Computed values

Formula	Space group	System	Method	Remark	Result	expt.
diamond (C)	-	Sb_C, substitution level 1/54	PET-MAD-S 1.6 (machine-learned potential)	-	substitution energy 13.24 eV	-
monoclinic GaAl5P6	Pm, no. 6	-	DFT-PBEsol	-	lattice constant a 6.688 Å; lattice constant b 3.866 Å; lattice constant c 9.460 Å	-
tetragonal Li2PdH4	I4/mmm, no. 139	(101) slab, 7.4 Å thin film	PET-OMat-S (machine-learned potential)	-	surface energy 0.25 J/m2	-
monoclinic Pd2GeSi	P21, no. 4	(100) slab, 4.9 Å thin film	DFT-r2SCAN	doubtful: it includes the strain energy of another functional's geometry	surface energy 0.57 J/m2	-
Au2O3	Fdd2	(010) surface, 9.7 Å film	PW91	-	surface energy 1.24 J/m2	-
rutile HfO2	P42/mnm, no. 136	(110) slab, 10.4 Å thin film	DFT-HSE06	-	ionization potential 7.97 eV	-
tetragonal IrCuAl4	I422, no. 97	(100) slab, 6.1 Å thin film	vdW-DF-cx	-	density of states within about 0.2 eV of the Fermi level 0.395 states/eV per atom	-
monoclinic Pt4SSe7	Pm, no. 6	-	DFT-r2SCAN	-	density of states within about 0.4 eV of the Fermi level 0.179 states/eV per atom	-
CdSb-type ZnAs	-	(010) slab, 11.0 Å thin film	HSE06@PBE	-	computed band gap 1.35 eV	bulk ZnAs (Pbca): band gap 0.9 eV (diffuse reflectance)
hexagonal WMo2C3	P-6m2, no. 187	-	MACE-MPA-0 (machine-learned potential)	-	shear modulus (Hill average) 181.1 GPa; Young's modulus (Hill average) 473.0 GPa; elastic constant C11 640.1 GPa; elastic constant C12 248.5 GPa; elastic constant C13 268.7 GPa; elastic constant C33 832.9 GPa	-
orthorhombic ZrTiNbN3	Imm2, no. 44	-	DFT-r2SCAN	-	lattice constant a 3.117 Å; lattice constant b 4.412 Å; lattice constant c 9.423 Å	-
tetragonal Ba2ZrTiO6	P4mm, no. 99	-	DFT-PBE	-	lattice constant a 5.810 Å; lattice constant c 4.249 Å	-
monoclinic SnGe2Si5	Pm, no. 6	-	MACE-MPA-0 (machine-learned potential)	-	volume 22.7 Å³/atom	-
K2Se3	Cmc21	-	HSE06+D3(BJ)	-	computed band gap 1.41 eV	-
wurtzite AlN	-	(10-10) slab, 13.5 Å thin film	PBE+D3	doubtful: it includes the strain energy of another functional's geometry	surface energy 2.48 J/m2	-
NaTl-type LiZn	Fd-3m	-	DFT-PBE	-	formation energy -0.21 eV/atom	-
tetragonal La3Si2	P4/mbm, no. 127	Bi_Si, substitution level 1/12	DFT-PBEsol	-	substitution energy -0.22 eV	-
NaCl-type AlSb	-	-	r²SCAN+D4	-	computed band gap 0.00 eV	AlSb (F-43m): band gap 1.62 eV (300 K)
Heusler LiAg2Sn	Fm-3m	(110) surface, 6.9 Å film	PBE+D2	-	work function 4.17 eV	-
tetragonal LiOH	P4/nmm, no. 129	sheet, thickness 1 layer	PBE+D3(BJ)	-	cleavage energy 0.43 J/m2	-
cubic Ga3BP4	P-43m, no. 215	-	DFT-PBEsol	-	electron effective mass 0.28 m_e	-
TaNbB2	Amm2	(010) surface, 6.5 Å film	SevenNet-l3i5 (machine-learned potential)	-	surface energy 3.57 J/m2	-
BC8 Si	-	(001) slab, film thickness: 10.0 Å, termination: H	PET-OMat-S (machine-learned potential)	-	surface energy relative to the bulk and H2 molecules 0.024 J/m²	-
chalcostibite-type CuSbSe2	-	(010) slab, 10.1 Å thin film	DFT-PBE	-	electron affinity 4.42 eV	CuSbSe2 (Pnma): electron affinity 3.84 eV (hydrazine solution-processed film, from valence band edge plus gap)